Measurements on Rb2TeBr6 (Fm-3m) find an optical gap of 2.0 eV (300 K, diffuse reflectance). Calculations on cubic rubidium hexabromotellurate(IV) with PBE+D3(BJ) yield a computed largest eigenvalue gap in the neighborhood of the Fermi level of 1.903 eV and a computed occupied-unoccupied gap of 1.903 eV.

With SCAN, we obtain for zinc on the manganese site (ZnMn) in tetragonal Mn1 Rb1 Sb1 [P4/nmm, #129] (-1.5% biaxial strain in the (001) plane (indexed on the ordered cell), 1 in 8) a computed largest eigenvalue gap in the neighborhood of the Fermi level of 0.582 eV and a computed occupied-unoccupied gap of 0.582 eV.

As measured, Mo2 S3 Se1 (alloy, P63/mmc) has an optical gap of 1.79 eV (1 layer, photoluminescence). With revTPSS, we obtain for orthorhombic Mo2 S3 Se1 [Pmn21, #31] a computed largest eigenvalue gap in the neighborhood of the Fermi level of 0.755 eV and a computed occupied-unoccupied gap of 0.755 eV.

Calculations on a neutral antimony vacancy defect (VSb) (site 1 of 2) in trigonal Bi2 Ge1 Sb2 Te7 [P3m1, #156] (36-atom host supercell) with rVV10 yield a computed largest eigenvalue gap in the neighborhood of the Fermi level of 0.394 eV and a computed occupied-unoccupied gap of 0.000 eV.

Experiment gives Mg1 O3 Zn2 (alloy, P63mc) a band gap of 3.99 eV (film, optical transmission). With PW91, we obtain for trigonal Mg1 O3 Zn2 [P3m1, #156] a computed largest eigenvalue gap in the neighborhood of the Fermi level of 1.542 eV and a computed occupied-unoccupied gap of 1.542 eV.

Calculations on rhombohedral Cd1 Se1 Te1 Zn1 [R3m, #160] with DFT (PBEsol) yield a computed largest eigenvalue gap in the neighborhood of the Fermi level of 0.640 eV and a computed occupied-unoccupied gap of 0.640 eV.

When undoped SiC (4H, P63mc) is measured, the band gap is 3.26 eV (300 K). Calculations on a neutral silicon vacancy defect (VSi) (4-fold site) in monoclinic SiC (carborundum) [C2/m, #12] (48-atom host supercell) with PBE0 yield a computed largest eigenvalue gap in the neighborhood of the Fermi level of 0.836 eV and a computed occupied-unoccupied gap of 0.836 eV.

With HSE06@PBE, we obtain for neutral antisite germanium on the silicon sublattice (GeSi) (site 1 of 3) in trigonal Ge5 Si3 [P3m1, #156] (32-atom host supercell) a computed largest eigenvalue gap in the neighborhood of the Fermi level of 0.774 eV and a computed occupied-unoccupied gap of 0.774 eV.

Calculations on CdZn2O3 [P21] with DFT (PBEsol) yield a computed largest eigenvalue gap in the neighborhood of the Fermi level of 0.298 eV.

With HSE03, we obtain for monoclinic As2 Ga1 In4 P3 [Cm, #8] a computed largest eigenvalue gap in the neighborhood of the Fermi level of 0.465 eV and a computed occupied-unoccupied gap of 0.465 eV.

Calculations on neutral antisite aluminum on the gallium sublattice (AlGa) in orthorhombic Al1 As3 Ga2 [Imm2, #44] (30-atom host supercell) with HSE06@PBE yield a computed largest eigenvalue gap in the neighborhood of the Fermi level of 1.447 eV and a computed occupied-unoccupied gap of 1.447 eV.

Calculations on monoclinic As4 Ga5 Sb1 [Cm, #8] with HSEsol yield a computed largest eigenvalue gap in the neighborhood of the Fermi level of 0.949 eV and a computed occupied-unoccupied gap of 0.949 eV.

With DFT (PBEsol), we obtain for selenium on the arsenic site (SeAs) in orthorhombic As2 Ge1 K2 [Ibam, #72] (with 12.5% selenium) (remark: doubtful: the moment doesn't fit the electron count, so bands are partly filled on this k-mesh) a computed largest eigenvalue gap in the neighborhood of the Fermi level of 0.590 eV and a computed occupied-unoccupied gap of 0.000 eV.

With r²SCAN+D3(BJ), we obtain for Cd substituting for Sb (site 1 of 2) in Bi2Sb2STe5 [Cm] (1 in 6) a computed largest eigenvalue gap in the neighborhood of the Fermi level of 0.613 eV and a computed occupied-unoccupied gap of 0.000 eV.

With SCAN, we obtain for a neutral carbon vacancy defect (VC) (next to 1 Si and 3 Zr) in trigonal C2 Si1 Zr1 [P3m1, #156] (32-atom host supercell) a computed largest eigenvalue gap in the neighborhood of the Fermi level of 0.588 eV and a computed occupied-unoccupied gap of 0.000 eV.

With HSE06@PBE, we obtain for a neutral P-on-As antisite (site 2 of 3) in Al2AsP [P3m1] (48-atom cell) a computed largest eigenvalue gap in the neighborhood of the Fermi level of 1.917 eV and a computed occupied-unoccupied gap of 1.917 eV.

Calculations on a neutral sulfur vacancy defect (VS) (site 2 of 3) in trigonal Ga4 S3 Se1 [P3m1, #156] (32-atom host supercell) with PBE+D3(BJ) yield a computed largest eigenvalue gap in the neighborhood of the Fermi level of 0.525 eV and a computed occupied-unoccupied gap of 0.525 eV.

With HSEsol, we obtain for Mg2CdZnS4 [R3m] a computed largest eigenvalue gap in the neighborhood of the Fermi level of 2.920 eV and a computed occupied-unoccupied gap of 2.920 eV.

Calculations on a neutral oxygen vacancy defect (VO) (4-fold site) in monoclinic Y2Hf2O7 (yttrium hafnate) [C2/m, #12] (33-atom host supercell) with DFT (PBE) yield a computed largest eigenvalue gap in the neighborhood of the Fermi level of 2.546 eV and a computed occupied-unoccupied gap of 2.142 eV.

With DFT-LDA, we obtain for orthorhombic Ge1 O8 Si3 [Cmmm, #65] a computed largest eigenvalue gap in the neighborhood of the Fermi level of 3.489 eV and a computed occupied-unoccupied gap of 3.489 eV.

With HSE06 hybrid DFT, we obtain for a neutral tellurium vacancy defect (VTe) in trigonal Mo1 Se1 Te1 [P-3m1, #164] (24-atom host supercell) a computed largest eigenvalue gap in the neighborhood of the Fermi level of 0.410 eV, a computed occupied-unoccupied gap of 0.410 eV, a net μ_spin per cell of 0.014 Bohr magnetons and a maximum spin magnetic moment on a single atom of 0.036 Bohr magnetons.

In the lab, AgInS2 (Pna21) shows a band gap of 1.96 eV (orthorhombic, single crystal). With r2SCAN meta-GGA, we obtain for orthorhombic silver indium disulfide a computed largest eigenvalue gap in the neighborhood of the Fermi level of 0.966 eV and a computed occupied-unoccupied gap of 0.966 eV.

Experiment gives Al2 Ga1 N3 (alloy, P63mc) a band gap of 4.87 eV (film, optical transmittance and reflectance). Calculations on carbon on the nitrogen site (CN) (next to 2 Al and 2 Ga) in monoclinic Al2 Ga1 N3 [P2, #3] (sublattice concentration 1/12) with DFT (PBEsol) (remark: doubtful: it relaxed to a cell whose proportions differ from the given one's by over 8%) yield a computed largest eigenvalue gap in the neighborhood of the Fermi level of 2.486 eV and a computed occupied-unoccupied gap of 0.000 eV.

Calculations on a neutral Se-on-S antisite (site 9 of 9) in Hf5S9Se [P3m1] (45-atom cell) with HSE06@PBE yield a computed largest eigenvalue gap in the neighborhood of the Fermi level of 1.222 eV and a computed occupied-unoccupied gap of 1.222 eV.

When LaGaO3 (orthorhombic perovskite, Pnma) is measured, the band gap is 4.4 eV. Calculations on rhombohedral LaGaO3 [R-3c] with DFT (PBE) yield a computed largest eigenvalue gap in the neighborhood of the Fermi level of 3.678 eV and a computed occupied-unoccupied gap of 3.678 eV.

Calculations on cubic Ir2 Mg1 O4 [Fd-3m, #227] with HSE06@PBE yield a computed largest eigenvalue gap in the neighborhood of the Fermi level of 2.737 eV and a computed occupied-unoccupied gap of 2.737 eV.

With WC, we obtain for selenium on the phosphorus site (SeP) (next to 4 Al) in tetragonal Al4 Ga1 P5 [I-4, #82] (with 20% selenium) a computed largest eigenvalue gap in the neighborhood of the Fermi level of 1.697 eV and a computed occupied-unoccupied gap of 0.000 eV.

With HSE06 hybrid DFT, we obtain for zinc-blende tin monocarbide [F-43m, #216] a computed largest eigenvalue gap in the neighborhood of the Fermi level of 1.666 eV and a computed occupied-unoccupied gap of 1.666 eV.

Calculations on tetragonal Bi1 Ga2 Se4 [P4/nnc, #126] with DFT-LDA yield a computed largest eigenvalue gap in the neighborhood of the Fermi level of 1.853 eV and a computed occupied-unoccupied gap of 1.853 eV.

Calculations on bromine on the tellurium site (BrTe) (site 2 of 4) in rhombohedral Ge4 S1 Sn1 Te4 [R3m, #160] (with 8.33% bromine) with rVV10 yield a computed largest eigenvalue gap in the neighborhood of the Fermi level of 0.626 eV and a computed occupied-unoccupied gap of 0.000 eV.

As measured, undoped CdSe0.4Te0.6 (alloy) has a band gap of 1.32 eV (minimum of gap versus composition). Calculations on a neutral Cd-on-Te antisite (site 3 of 3) in Cd5Se2Te3 [Cm] (30-atom cell) with DFT-LDA yield a computed largest eigenvalue gap in the neighborhood of the Fermi level of 0.386 eV and a computed occupied-unoccupied gap of 0.386 eV.

Calculations on germanium on the gallium site (GeGa) in rhombohedral Ga1 In3 O6 [R3, #146] (sublattice concentration 1/4) with DFT (PBE) yield a computed largest eigenvalue gap in the neighborhood of the Fermi level of 1.217 eV and a computed occupied-unoccupied gap of 0.000 eV.